NbTa2Si6 in C222, orthorhombic, in the unit cell of NbV2Si6
functional: RPBE
density of electronic states g(E) within roughly 0.2 eV on either side of the Fermi level: 0.353 states/eV per atom

Fe2CoPd in P4/mmm, -3.6% biaxial strain in the (001) plane, other dimensions held
functional: GGA-PBE
density of electronic states g(E) within roughly 0.2 eV on either side of the Fermi level: 0.817 states/eV per atom
average band velocity magnitude at EF: 3.111 10⁵ m/s
spin polarization around the Fermi energy: -61.70 %
maximum local spin moment: 2.742 μ_B
⟨σ∥⟩ (tension positive): -15.41 GPa

alpha-NiS, +2% uniaxial deformation along [1-100]
functional: r²SCAN
density of electronic states g(E) within roughly 0.2 eV on either side of the Fermi level: 0.621 states/eV per atom
E(ε) − E(0): 0.766 meV per atom
uniaxial normal stress (compression negative): 1.130 GPa

WMo in Cmmm, orthorhombic
functional: PBE+rVV10L
density of electronic states g(E) within roughly 0.2 eV on either side of the Fermi level: 0.542 states/eV per atom
average band velocity magnitude at EF: 7.576 10⁵ m/s

HfMoN2 in P-6m2, -1.6% uniaxial strain along [1-100]
functional: DFT-LDA
density of electronic states g(E) within roughly 0.2 eV on either side of the Fermi level: 0.419 states/eV per atom

Cr2Au in I4/mmm, tetragonal, in the unit cell of Cr2Tl
functional: optB88-vdW
density of electronic states g(E) within roughly 0.2 eV on either side of the Fermi level: 1.340 states/eV per atom
average band velocity magnitude at EF: 2.588 10⁵ m/s

PtPdNi2Si4 in Pm, monoclinic, (010)-plane biaxial strain: -3.6%, cell clamped out of plane
functional: GGA-PBE
density of electronic states g(E) within roughly 0.2 eV on either side of the Fermi level: 0.302 states/eV per atom
⟨σ∥⟩ (tension positive): -15.11 GPa

Li2PbPSb in P4mm, tetragonal
functional: GGA-PBE
remark: doubtful
density of electronic states g(E) within roughly 0.2 eV on either side of the Fermi level: 0.362 states/eV per atom

InSn in P63/mmc
functional: GGA-PBEsol
density of electronic states g(E) within roughly 0.2 eV on either side of the Fermi level: 0.524 states/eV per atom
average band velocity magnitude at EF: 10.01 10⁵ m/s

Pt2Si in P63/mmc, hexagonal, at a pressure of 6 GPa
functional: SCAN
density of electronic states g(E) within roughly 0.2 eV on either side of the Fermi level: 0.354 states/eV per atom

CsCl-type LaZn in Pm-3m, cubic
functional: GGA-PBEsol
density of electronic states g(E) within roughly 0.2 eV on either side of the Fermi level: 1.004 states/eV per atom
average band velocity magnitude at EF: 4.294 10⁵ m/s

MoVN2 in P4/mmm, tetragonal, at a pressure of 20 GPa
functional: r²SCAN
remark: doubtful
density of electronic states g(E) within roughly 0.2 eV on either side of the Fermi level: 0.657 states/eV per atom

ZrTaTe4 in P-3m1, trigonal
functional: GGA-PBE
density of electronic states g(E) within roughly 0.2 eV on either side of the Fermi level: 0.549 states/eV per atom

corundum-type Ti2O3, +0.5% uniaxial deformation along [11-20]
functional: GGA-PBE
remark: doubtful
density of electronic states g(E) within roughly 0.2 eV on either side of the Fermi level: 0.410 states/eV per atom

Ru2PdNiSi4 in Pm
functional: GGA-PBE
remark: doubtful
density of electronic states g(E) within roughly 0.2 eV on either side of the Fermi level: 0.204 states/eV per atom

ZrTe2 in P-3m1, trigonal, in the unit cell of PtTe2
functional: LDA (VWN)
density of electronic states g(E) within roughly 0.2 eV on either side of the Fermi level: 0.525 states/eV per atom
average band velocity magnitude at EF: 4.266 10⁵ m/s

ScNbCS in R3m, rhombohedral, -2.4% strain along [0001], no Poisson relaxation
functional: GGA-PBE
density of electronic states g(E) within roughly 0.2 eV on either side of the Fermi level: 0.298 states/eV per atom
average band velocity magnitude at EF: 3.358 10⁵ m/s

YTiGe in P4/nmm, +2.4% biaxial strain in the (001) plane, other dimensions held
functional: DFT-LDA
density of electronic states g(E) within roughly 0.2 eV on either side of the Fermi level: 1.096 states/eV per atom

rock-salt TiN in Fm-3m
functional: r²SCAN
density of electronic states g(E) within roughly 0.2 eV on either side of the Fermi level: 0.397 states/eV per atom
average band velocity magnitude at EF: 7.446 10⁵ m/s

CoNi3Ge2Si2 in Pm, monoclinic, (001)-plane biaxial strain: +1.5%, cell clamped out of plane
functional: rev-vdW-DF2
density of electronic states g(E) within roughly 0.2 eV on either side of the Fermi level: 0.293 states/eV per atom

W3GeSi5 in Fmm2, orthorhombic, at a pressure of 10 GPa
functional: GGA-PBE
remark: doubtful
density of electronic states g(E) within roughly 0.2 eV on either side of the Fermi level: 0.087 states/eV per atom

NiCuSe2S2 in P2/m, monoclinic, +1.5% uniaxial deformation along [001]
functional: optB88-vdW
density of electronic states g(E) within roughly 0.2 eV on either side of the Fermi level: 0.544 states/eV per atom

MnFe2CoGe2 in P3m1, trigonal
functional: GGA-PBE
density of electronic states g(E) within roughly 0.2 eV on either side of the Fermi level: 0.623 states/eV per atom
spin polarization around the Fermi energy: 68.33 %
maximum local spin moment: 3.072 μ_B

TaNbCN in Cm
functional: GGA-PBEsol
density of electronic states g(E) within roughly 0.2 eV on either side of the Fermi level: 0.528 states/eV per atom
average band velocity magnitude at EF: 3.333 10⁵ m/s

Nb3VCN3 in Pmm2, orthorhombic
functional: rSCAN
density of electronic states g(E) within roughly 0.2 eV on either side of the Fermi level: 0.520 states/eV per atom

V2W2CN3 in Pmm2, orthorhombic, (001)-plane biaxial strain: +2%, cell clamped out of plane
functional: r²SCAN
density of electronic states g(E) within roughly 0.2 eV on either side of the Fermi level: 0.294 states/eV per atom

TiCo2Al in P4/mmm
functional: GGA-PBE
density of electronic states g(E) within roughly 0.2 eV on either side of the Fermi level: 0.515 states/eV per atom
average band velocity magnitude at EF: 3.122 10⁵ m/s
spin polarization around the Fermi energy: 53.32 %
maximum local spin moment: 0.643 μ_B
experiment: TiCo2Al (Fm-3m): ordered moment 0.35 μB (for Co)

FeCoPtNi in Pmmm, orthorhombic, strained +5.4% in shear between [001] and [010]
functional: GGA-PBEsol
density of electronic states g(E) within roughly 0.2 eV on either side of the Fermi level: 0.737 states/eV per atom
spin polarization around the Fermi energy: -41.36 %
maximum local spin moment: 2.841 μ_B
E(ε) − E(0): 17.03 meV per atom
shearing stress: 8.303 GPa

GaAlNAs in Pmm2, orthorhombic, +1.5% (001) biaxial strain
functional: r2SCAN+rVV10
density of electronic states g(E) within roughly 0.2 eV on either side of the Fermi level: 0.107 states/eV per atom

1T-VS2, in the unit cell of VSe2
functional: PBE+D3(BJ)
density of electronic states g(E) within roughly 0.2 eV on either side of the Fermi level: 0.499 states/eV per atom
average band velocity magnitude at EF: 2.559 10⁵ m/s
spin polarization around the Fermi energy: 8.41 %
maximum local spin moment: 0.781 μ_B

Li3Au in Fm-3m
functional: GGA-PBE
density of electronic states g(E) within roughly 0.2 eV on either side of the Fermi level: 0.333 states/eV per atom
average band velocity magnitude at EF: 7.267 10⁵ m/s

Zr2CO in R-3m, rhombohedral, at a pressure of 7.5 GPa
functional: GGA-PBEsol
density of electronic states g(E) within roughly 0.2 eV on either side of the Fermi level: 0.286 states/eV per atom
average band velocity magnitude at EF: 7.147 10⁵ m/s